Simulation summary

According to r²SCAN+U, Mg2Ni3O8 (C2/m, no. 12) (treated as non-magnetic) has a V/N of 9.6 Å³/atom.
According to r2SCAN, Cd2AuScTe4 (R-3m, no. 166) has a V/N of 34.7 Å³/atom.
In experiments on CdO (Fm-3m), the volume is 12.95 Å³/atom (diffraction). According to r²SCAN+rVV10, zinc blende CdO has a V/N of 16.1 Å³/atom.
At the r2SCAN level, Ra3Al2O6 (P-1, no. 2) shows a V/N of 19.2 Å³/atom.
At the r2SCAN level, MnCoGe (P4/nmm, no. 129) shows a V/N of 13.7 Å³/atom.
At the r²SCAN+rVV10 level, YBiSe3 (Pnma) shows a V/N of 26.3 Å³/atom.
According to r2SCAN, Ag2VO4 (Imma, no. 74) has a V/N of 13.2 Å³/atom.
According to PBE, BaPt3Al2 (P6/mmm, no. 191) has a V/N of 19.4 Å³/atom.
According to r2SCAN, ThCoAl (Pnma, no. 62) (treated as non-magnetic) has a V/N of 18.9 Å³/atom.
According to r2SCAN, KIF6 (R3, no. 146) has a V/N of 16.5 Å³/atom.
At the r2SCAN level, RbZnP3O9 (R3, no. 146) shows a V/N of 15.9 Å³/atom.
In the lab, NaHg2 (P6/mmm) shows a volume of 23.58 Å³/atom (diffraction). At the r2SCAN level, NaHg2 (P6/mmm, no. 191) shows a V/N of 24.3 Å³/atom.
At the r2SCAN level, Pd2Sn (I4/mmm) (no spin) shows a V/N of 16.8 Å³/atom.
When YNiSi3 (Amm2) is measured, the volume is 16.59 Å³/atom (diffraction). According to PBE, YNiSi3 (Cmmm, no. 65) has a V/N of 16.4 Å³/atom.
In the lab, Ni3S2 (R32) shows a volume of 13.50 Å³/atom (diffraction). At the r2SCAN level, Ni3S2 (P-421m) shows a V/N of 13.3 Å³/atom.
According to r²SCAN+rVV10, YbAgBi (P63mc) has a V/N of 25.4 Å³/atom.
According to PBE, KB5C (Pmc21) has a V/N of 10.1 Å³/atom.
According to r2SCAN, TiV2H6 (I4/mmm, no. 139) has a V/N of 6.4 Å³/atom.
When Fe2O(PO4) (I41/amd) is measured, the volume is 11.08 Å³/atom (293 K, diffraction). At the r²SCAN+U level, beta-Fe2O(PO4) shows a V/N of 11.3 Å³/atom.
According to r²SCAN+U+rVV10, CaMnInO4 (Imma, no. 74) has a V/N of 13.2 Å³/atom.
According to HSEsol, Al4BAs5 (I-4, no. 82) has a V/N of 20.4 Å³/atom.
According to r²SCAN+rVV10, Cs2CuFeBr6 (I4/mmm, no. 139) has a V/N of 28.8 Å³/atom.
According to r2SCAN, NiNbO4 (I41md) has a V/N of 10.6 Å³/atom.
According to r2SCAN, Cr(SO4)(OH) (C2/c, no. 15) has a V/N of 10.3 Å³/atom.
At the r²SCAN+U level, Tl4Cr8O23(O2) (Cm, no. 8) shows a V/N of 15.7 Å³/atom.
At the r2SCAN level, AgBiSBr2 (Cmcm) shows a V/N of 26.6 Å³/atom.
At the r2SCAN level, CoNi2In3 (Cmmm, no. 65) shows a V/N of 17.4 Å³/atom.
According to PBE, PrFe2B6 (Cmmm, no. 65) has a V/N of 9.5 Å³/atom.
At the r2SCAN level, CaYCo2O6 (Imm2, no. 44) shows a V/N of 10.1 Å³/atom.
When Ba(SCN)2 (C2/c) is measured, the volume is 21.29 Å³/atom (diffraction). At the r2SCAN level, Ba(SCN)2 (C2/c) shows a V/N of 21.8 Å³/atom.
According to PBE, Ba2Ca3Y4O11 (C2/m, no. 12) has a V/N of 15.6 Å³/atom.
At the r²SCAN+U level, Cr2VO6 (Fdd2, no. 43) shows a V/N of 9.7 Å³/atom.